First-principles data

[GLLB-SC] tetragonal perovskite SrZrO₃, at a pressure of 6 GPa (remark: doubtful): hole mass (harmonic mean over directions) = 3.105 m_e
[WC] monoclinic Pd₂CoSn₄ in C2/m: computed band gap = 0.0 eV
[rev-vdW-DF2] trigonal TlGaSSe in P3m1, uniaxial [1-100] strain of +1.5%: volume = 26 Å³ per atom
[GGA-PBEsol] cubic MnPtPdZn in F-43m, at a pressure of 4 GPa: density of states within about 0.2 eV of the Fermi level = 0.477 states/eV per atom, mean Fermi velocity = 5.645 10⁵ m/s, spin polarisation near the Fermi level = -29.84 %, largest spin moment on one atom = 3.587 μB
[r²SCAN] tetragonal MnAu₉Pt₂ in P4/mmm (remark: doubtful: it includes the strain energy of another functional's geometry): formation energy = 0.0 eV per atom
[HSE] orthorhombic Pt₃Fe₂Ni₂ in Imm2, at a pressure of 15 GPa: computed band gap = 0.0 eV
[HSE] tetragonal Nb₃MoRu₂ in P4/mmm, +2% biaxial strain parallel to (001): computed band gap = 0.0 eV
[GGA-PBEsol] MnCu4Hg5 in P4/mmm (remark: doubtful): spin polarisation near the Fermi level = -20.84 %, magnetocrystalline anisotropy (positive for an easy axis) = 0.052 meV/atom, magnetocrystalline anisotropy per volume (positive for an easy axis) = 0.515 MJ/m³
[PET-OMAD-S (machine-learned potential)] monoclinic Ta₂Nb₄As₃Bi₃ in Cm: shear modulus (Hill average) = 62.26 GPa, Young's modulus (Hill average) = 162.4 GPa, Poisson's ratio (Hill average) = 0.305, longitudinal speed of sound in a polycrystal = 4.472 km/s, transverse speed of sound in a polycrystal = 2.370 km/s, elastic Debye temperature = 291.6 K
[GGA-PBEsol] orthorhombic LaAu in Pnma: lattice constant a = 7.479 Å, lattice constant b = 4.792 Å, lattice constant c = 5.898 Å, density = 10.55 g/cm³, mean distance to the nearest neighbour = 3.069 Å, shortest distance from Au to another atom = 3.021 Å; vs measured: a = 7.605 Å (single crystal, 295 K, single-crystal X-ray diffraction, on the paper's own axes)
[HSE] O3-NaScO2 in R-3m (remark: doubtful: two programs disagree under PBEsol): computed band gap = 5.8 eV
[SevenNet-l3i5 (machine-learned potential)] L12 Ni3Sn in Pm-3m, -0.5% biaxial strain in the (001) plane: volume = 13 Å³ per atom; vs measured: unstrained Ni3Sn (Pm-3m): volume 13.03 Å³/atom (diffraction)
[HSE] Sr3NiN2O in P4/mmm, on the lattice of Ba3NiN2O: computed band gap = 2.2 eV
[GGA-PBEsol] tetragonal Cs₃RhO₄ in I4/mmm: density of states within about 0.2 eV of the Fermi level = 0.500 states/eV per atom, spin polarisation near the Fermi level = 99.56 %, largest spin moment on one atom = 0.718 μB
[HSE] orthorhombic HgPb₃S₃Se in Pmmm: computed band gap = 0.0 eV
[GGA-PBEsol] Fe5B2 in C2/c: mean distance from the Fe site to its first shell of neighbours = 2.061 Å
[evGW0@r²SCAN] rhombohedral TiNBr in R-3m: computed smallest direct gap = 2.552 eV
[r²SCAN] AgCdAlTe3 in Cm, +1.6% biaxial strain in the (001) plane: energy relative to the unstrained cell = 2.797 meV/atom, mean in-plane stress, positive in tension = 0.896 GPa
[SCAN+rVV10] Cs5AuO2Te in P4/mmm, -1.5% uniaxial strain along [001]: onset of strong absorption (10 per μm) = 2.611 eV, reflectance at 589 nm = 13.54 %, refractive index at 589 nm = 2.164, extinction coefficient at 589 nm = 0.014, refractive index at 193 nm = 1.475, extinction coefficient at 193 nm = 0.990
[DFT-LDA] rhombohedral Ca₄Se₃ in R-3m, +0.5% biaxial strain parallel to (11-20): computed band gap = 0.0 eV
[r²SCAN] Mn2SeTe in Pmmn, +3% biaxial strain in the (001) plane (remark: not the ground state): volume = 24 Å³ per atom
[GGA-PBEsol] monoclinic Ag₅Cu₂Au in Pm: volume = 16 Å³ per atom
[r²SCAN] Ag2InSbSe4 in I-4m2, +1% biaxial strain in the (001) plane: lattice constant a = 5.712 Å, lattice constant c = 11.45 Å, density = 6.832 g/cm³, mean distance to the nearest neighbour = 2.822 Å, shortest distance from Ag to its first shell of neighbours = 2.856 Å, longest distance from Ag to its first shell of neighbours = 2.952 Å
[DFT-LDA] tetragonal GdSF in P4/nmm: largest spin moment on one atom = 6.901 μB
[SCAN] monoclinic RbAu₃S₂ in C2/m: electron effective mass = 0.37 electron masses
[WC] SrNS4 in P-1: volume = 20 Å³ per atom
[r²SCAN] orthorhombic CsCN in Pmmn (remark: without LO-TO splitting): highest zone-center phonon = 2133 cm⁻¹
[GGA-PBEsol] tetragonal NbWPt₆ in P4/mmm: density of states within about 0.2 eV of the Fermi level = 1.508 states/eV per atom
[r²SCAN] orthorhombic RbLi₂BrCl₂ in Immm, uniaxial [010] strain of -1.6%: energy relative to the unstrained cell = 0.474 meV/atom, uniaxial stress, positive in tension = -0.387 GPa
[DFT-LDA] tetragonal CaHgZnSi₂ in I-4m2: density of states within about 0.2 eV of the Fermi level = 0.180 states/eV per atom
[HSE06+D3(BJ)] trigonal HfZrNb₂N₄ in P3m1 (remark: doubtful: it includes the strain energy of another functional's geometry): formation energy = -1.1 eV per atom
[PBEsol+SOC] tetragonal NpCl₄ in I4₁/amd: magnetic moment = 0.5 μB per atom